Zr2SiN4 (Imma) by DFT-PBEsol -> V/N 11.7 Å³/atom
Ba2PbSnO6 (Fm-3m) by MACE-MPA-0 (machine-learned potential) -> V/N 15.5 Å³/atom
Y4MnFe2B6 (R-3m) by DFT-PBE -> V/N 14.1 Å³/atom
CuAu (Pm-3m) by PET-OMAD-S (machine-learned potential) -> V/N 14.1 Å³/atom [experiment: CuAu (P4/mmm): volume 14.39 Å³/atom (diffraction)]
PdNiB (Pmn2_1) by DFT-PBE -> V/N 11.4 Å³/atom
BaPbTiSnO6 (Ama2) by SevenNet-l3i5 (machine-learned potential) -> V/N 15.7 Å³/atom
Mg2Sn2Se3Te3 (Cm) by DFT-PBE -> V/N 29.5 Å³/atom
SrSnO3 (Imma) by DFT (r2SCAN) -> V/N 13.3 Å³/atom [experiment: SrSnO3 (Pnma): volume 13.07 Å³/atom (diffraction)]